[PET-OMat-S+D3(BJ) (machine-learned potential)] Al2SeS [R3m]: Hill shear modulus = 18.66 GPa, Hill-averaged Young's modulus = 46.57 GPa, single-crystal elastic constant C11 = 98.98 GPa, single-crystal elastic constant C12 = 29.34 GPa, single-crystal elastic constant C13 = 10.05 GPa, single-crystal elastic constant C33 = 30.80 GPa
[HSE06] TaMnSe5 [P21/m], no spin: average DOS within approximately ±0.4 eV of the Fermi level = 0.270 states/eV per atom
[SCAN0] tetragonal sodium indium oxide NaInO2 [I-42d]: computed band gap Eg = 3.8 eV [experiment: NaInO2 (R-3m): band gap 3.9 eV (powder)]
[PBEsol] monoclinic Mg2SeTe [Cm], P3m1 configuration: mean atomic volume = 30 A^3/atom
[WC] tetragonal Na2GeI4 [I4/mmm] (remark: doubtful: it includes the strain energy of another functional's geometry): formation enthalpy = -0.9 eV/atom
[r2SCAN] cubic antiperovskite SnBa3O, under an applied pressure of 4 GPa: cell length a = 5.319 Å, theoretical density = 6.033 g/cm³, mean NN distance = 2.880 Å, min. Sn–1NN distance = 3.761 Å, longest Sn–X distance (X = first-shell neighbor) = 3.761 Å, volume strain εV = -7.888 % [experiment: SnBa3O (Pm-3m) at ambient pressure: a = 5.444 Å (single crystal, 295 K, single-crystal XRD)]
[r²SCAN+rVV10] monoclinic Zr4Pt2NiPd intermetallic [Pm], +1.6% biaxial strain parallel to (001): average DOS within approximately ±0.2 eV of the Fermi level = 0.706 states/eV per atom
[WC] Ti4RuCo4Ni [P4/mmm]: computed band gap Eg = 0.0 eV
[r²SCAN+D3(BJ)] GeI3 [R-3], +1.5% biaxial strain in the (10-10) plane: mean atomic volume = 44 A^3/atom
[MACE-MPA-0 (machine-learned potential)] monoclinic tin lead silicide Sn2Pb7Si [Cm], under an applied pressure of 2 GPa: mean atomic volume = 36 A^3/atom
[AM05] Ni12AlP3 [P4/mmm], +1.6% biaxial strain in the (100) plane: average DOS within approximately ±0.4 eV of the Fermi level = 0.764 states/eV per atom
[r2SCAN] tetragonal CoPt2Ni5 intermetallic [I4/mmm], -1.5% strain applied along the [001] axis: magnetic moment per atom = 0.8 μB per atom